First-principles data

With DFT (LDA), we obtain for intermetallic Rb₃Au₃Zn₄ (P3̄m1, no. 164) a volume per atom of 27.3 Å³/atom.
With DFT-HSE06, we obtain for Li₃Nb₃MoRu₄Ge₄ (Cm, no. 8) a volume per atom of 14.4 Å³/atom.
With optB86b-vdW, we obtain for Bi2Te3 (C2/m) a volume per atom of 33.9 Å³/atom. When Bi2Te3 (R-3m) is measured, the volume is 33.95 Å³/atom (diffraction).
With DFT-r2SCAN, we obtain for intermetallic Re₂RuOs (P6̄m2, no. 187) a volume per atom of 14.2 Å³/atom.
With DFT-PBEsol, we obtain for Pd4CuH4 (I4/m) a volume per atom of 8.9 Å³/atom.
With DFT-r2SCAN, we obtain for Nd₂Zn₆SnGe₂ (neodymium zinc tin germanide) (Amm2, no. 38) a volume per atom of 19.4 Å³/atom.
With r2SCAN+U, we obtain for aluminum orthoborate (C2/c, no. 15) a volume per atom of 7.5 Å³/atom. In the lab, AlBO3 (R-3c) shows a volume of 7.91 Å³/atom (diffraction).
With DFT-r2SCAN, we obtain for aluminum nitride (Pnnm, no. 58) a volume per atom of 10.5 Å³/atom. As measured, AlN (P63mc) has a volume of 10.43 Å³/atom (diffraction).
Calculations on pyrochlore gadolinium titanate with DFT-r2SCAN yield a volume per atom of 12.0 Å³/atom.
With r2SCAN+rVV10, we obtain for Cs6Cd6Te11 (P1) a volume per atom of 40.4 Å³/atom.
With DFT-r2SCAN, we obtain for B₅CN₄ (C2/m, no. 12) a volume per atom of 9.2 Å³/atom.
Calculations on SrTiPd2Sb2 (I-42d) with DFT-r2SCAN yield a volume per atom of 23.0 Å³/atom.
Calculations on chalcopyrite zinc germanium arsenide with DFT-r2SCAN yield a volume per atom of 22.6 Å³/atom. Measurements on it find a volume of 22.40 Å³/atom (diffraction).
Calculations on Tl₂PdSe₂ (thallium palladium selenide) (Pbam, no. 55) with DFT-HSE06 yield a volume per atom of 26.5 Å³/atom.
With DFT-r2SCAN, we obtain for Ca₂PbGe₃O₉ (P1̄, no. 2) (ISPIN = 1) a volume per atom of 14.2 Å³/atom.
With DFT-r2SCAN, we obtain for Pt₅Si₃ (platinum silicide) (C2/m, no. 12) a volume per atom of 16.8 Å³/atom.
With DFT-r2SCAN, we obtain for Fe5CoNi4 (P4/m) a volume per atom of 11.2 Å³/atom.
With DFT-r2SCAN, we obtain for RbZr₅N₆ (rubidium zirconium nitride) (P3̄m1, no. 164) a volume per atom of 13.4 Å³/atom.
Calculations on GeSiP₂H₂ (Cm, no. 8) with DFT-r2SCAN yield a volume per atom of 17.5 Å³/atom.
Calculations on CaZn₂Ge₂ (calcium zinc germanide) (C2/m, no. 12) with DFT-r2SCAN yield a volume per atom of 19.1 Å³/atom. When CaZn2Ge2 (I4/mmm) is measured, the volume is 19.23 Å³/atom (diffraction).
Calculations on La₄C₃ (lanthanum carbide) (I4̄3d, no. 220) with DFT-r2SCAN yield a volume per atom of 22.0 Å³/atom.
Calculations on intermetallic Hf₅Zr₃Ti (P6̄2m, no. 189) with DFT-r2SCAN yield a volume per atom of 22.0 Å³/atom.
Calculations on K3InP2 (Ibam) with DFT-HSE06 yield a volume per atom of 31.7 Å³/atom.
With DFT-r2SCAN, we obtain for Hf₂Te (hafnium telluride) (C2/m, no. 12) a volume per atom of 24.1 Å³/atom.